Relaxed structures from a DFT study of Zn on Zr's site in ZrO2 (P42/nmc)

They can include metastable forms and reference structures, such as a clean host or a free molecule. Learned potentials proposed many of the starting structures, and made any amorphous part.

A periodic cell (40 O and 20 Zr atoms), relaxed in HSE06 with forces of up to 0.17 eV/Å left:
60
Lattice="3.6008 7.2017 -5.2272 3.6008 7.2017 5.2272 7.2017 -3.6008 -5.2272" pbc="T T T"
O 9.881 2.735 -8.103
O 8.075 4.525 -7.541
Zr 6.29 4.525 -6.495
Zr 9.883 4.517 -6.53
O 6.273 2.712 -5.485
O 9.889 2.723 -5.494
O 6.303 6.331 -5.493
O 9.882 6.308 -5.496
O 13.474 9.912 -5.492
O 8.094 0.921 -4.929
O 4.495 4.524 -4.922
O 8.073 4.513 -4.924
O 8.105 8.128 -4.924
O 11.675 8.112 -4.921
Zr 8.087 -0.884 -3.916
Zr 4.496 2.715 -3.915
Zr 8.089 2.717 -3.895
Zr 4.485 6.321 -3.886
Zr 8.088 6.324 -3.91
Zr 11.688 6.318 -3.893
Zr 8.086 9.918 -3.889
Zr 11.686 9.917 -3.91
O 6.294 -0.905 -2.886
O 2.695 2.703 -2.88
O 6.283 2.74 -2.873
O 9.894 2.712 -2.878
O 6.294 6.307 -2.873
O 9.884 6.342 -2.887
O 6.278 9.933 -2.883
O 9.892 9.898 -2.871
O 4.5 0.909 -2.31
O 8.078 0.934 -2.311
O 4.48 4.532 -2.307
O 8.096 4.51 -2.312
O 4.494 8.105 -2.32
O 8.079 8.123 -2.312
O 11.697 8.103 -2.311
O 8.097 11.714 -2.309
Zr 2.689 0.92 -1.304
Zr 6.289 0.914 -1.274
Zr 2.688 4.518 -1.276
Zr 6.291 4.515 -1.297
Zr 9.884 4.513 -1.277
Zr 6.285 8.12 -1.272
Zr 9.886 8.122 -1.303
Zr 6.288 11.716 -1.299
O 2.676 2.711 -0.262
O 6.3 2.723 -0.26
O 6.291 6.312 -0.256
O 9.89 6.322 -0.271
O 6.295 9.929 -0.273
O 0.876 0.908 0.299
O 4.48 4.515 0.306
O 8.097 4.522 0.299
O 4.497 8.118 0.295
O 8.076 8.117 0.303
Zr 4.492 6.324 1.32
Zr 8.086 6.32 1.329
O 6.282 6.332 2.35
O 4.483 8.127 2.911

A periodic cell (40 O and 20 Zr atoms), relaxed in DD-RSH-CAM with forces of up to 0.11 eV/Å left:
60
Lattice="3.6008 7.2017 -5.2272 3.6008 7.2017 5.2272 7.2017 -3.6008 -5.2272" pbc="T T T"
O 9.892 2.737 -8.131
O 8.092 4.527 -7.541
Zr 6.308 4.522 -6.508
Zr 9.901 4.51 -6.542
O 6.287 2.71 -5.513
O 9.905 2.718 -5.518
O 6.324 6.329 -5.515
O 9.89 6.31 -5.522
O 13.484 9.909 -5.517
O 8.108 0.92 -4.924
O 4.515 4.528 -4.923
O 8.084 4.51 -4.926
O 8.121 8.127 -4.926
O 11.687 8.105 -4.924
Zr 8.103 -0.893 -3.929
Zr 4.509 2.714 -3.93
Zr 8.106 2.715 -3.904
Zr 4.498 6.318 -3.894
Zr 8.104 6.321 -3.926
Zr 11.704 6.313 -3.901
Zr 8.103 9.917 -3.899
Zr 11.699 9.911 -3.929
O 6.309 -0.899 -2.909
O 2.71 2.704 -2.906
O 6.296 2.739 -2.903
O 9.912 2.713 -2.905
O 6.309 6.307 -2.901
O 9.9 6.338 -2.909
O 6.294 9.938 -2.905
O 9.909 9.89 -2.9
O 4.512 0.908 -2.312
O 8.095 0.94 -2.313
O 4.493 4.536 -2.308
O 8.11 4.512 -2.311
O 4.511 8.107 -2.315
O 8.092 8.124 -2.312
O 11.713 8.102 -2.312
O 8.115 11.711 -2.308
Zr 2.701 0.918 -1.32
Zr 6.304 0.914 -1.291
Zr 2.701 4.511 -1.287
Zr 6.303 4.511 -1.31
Zr 9.9 4.509 -1.285
Zr 6.303 8.114 -1.284
Zr 9.902 8.118 -1.318
Zr 6.304 11.714 -1.315
O 2.685 2.706 -0.289
O 6.318 2.722 -0.287
O 6.298 6.307 -0.284
O 9.913 6.32 -0.297
O 6.317 9.925 -0.293
O 0.891 0.902 0.3
O 4.488 4.507 0.306
O 8.108 4.52 0.297
O 4.513 8.119 0.296
O 8.091 8.11 0.302
Zr 4.508 6.317 1.301
Zr 8.102 6.316 1.317
O 6.297 6.33 2.327
O 4.496 8.128 2.912

A periodic cell (40 O, 1 Zn and 19 Zr atoms, charge +1, atomic moments summing to 0.9 μB), relaxed in r2SCAN with forces of up to 0.27 eV/Å left:
60
Lattice="3.6008 7.2017 -5.2272 3.6008 7.2017 5.2272 7.2017 -3.6008 -5.2272" pbc="T T T"
O 9.908 2.688 -8.055
O 8.097 4.498 -7.62
Zr 6.341 4.541 -6.554
Zr 9.886 4.593 -6.464
O 9.787 2.73 -5.506
O 6.316 2.77 -5.491
O 6.032 6.351 -5.514
O 9.914 6.431 -5.454
O 13.753 10.021 -5.473
O 8.031 1.024 -5.043
O 8.103 4.641 -5.028
O 7.98 8.143 -5.037
O 11.834 8.186 -5.025
Zr 8.13 2.834 -3.97
Zr 11.649 6.328 -3.969
Zr 8.121 -0.633 -3.89
Zr 4.66 2.553 -3.932
Zr 4.453 5.959 -3.905
Zr 8.03 6.419 -3.878
Zr 8.149 9.887 -3.899
Zr 11.732 9.916 -3.904
O 4.673 8.069 -3.684
O 6.362 10.252 -2.997
O 6.349 2.738 -2.855
O 9.905 2.664 -2.895
O 6.266 6.02 -2.936
O 6.341 -0.975 -2.821
O 9.834 6.335 -2.848
O 9.942 9.835 -2.846
O 4.613 0.913 -2.401
O 8.07 0.943 -2.401
O 4.412 4.37 -2.399
O 8.097 4.457 -2.4
O 11.73 8 -2.418
O 8.049 8.129 -2.424
O 8.22 11.811 -2.406
O 4.665 8.112 -2.223
Zr 2.79 0.9 -1.45
Zr 9.838 4.498 -1.396
Zr 6.364 11.765 -1.415
Zr 6.351 0.975 -1.292
Zr 6.259 4.547 -1.315
Zr 2.638 4.557 -1.268
Zn 6.469 7.973 -1.253
Zr 9.895 8.071 -1.345
O 6.073 9.775 -0.491
O 2.402 2.637 -0.398
O 6.274 2.717 -0.212
O 10.124 6.177 -0.232
O 6.241 6.296 -0.246
O 4.404 4.482 0.209
O 8.114 4.481 0.201
O 8.336 8.004 0.224
O 7.877 11.467 0.16
O 4.208 8.099 0.347
Zr 8.184 6.238 1.291
Zr 4.571 6.3 1.273
O 6.327 9.66 2.033
O 6.39 6.382 2.319
O 4.492 8.087 2.986
